DFT results

| compound | space group | system | method | average volume per atom [A^3/atom] | experiment |
|---|---|---|---|---|---|
| Ba3Ti2O6 | I4/mmm | - | PBEsol | 15.3 | - |
| orthorhombic tin(II) sulfide | Pnma, #62 | under uniaxial strain of +2.4% in the [001] direction | optB86b-vdW | 24.5 | unstrained SnS (Pnma): volume 24.31 Å³/atom (diffraction) |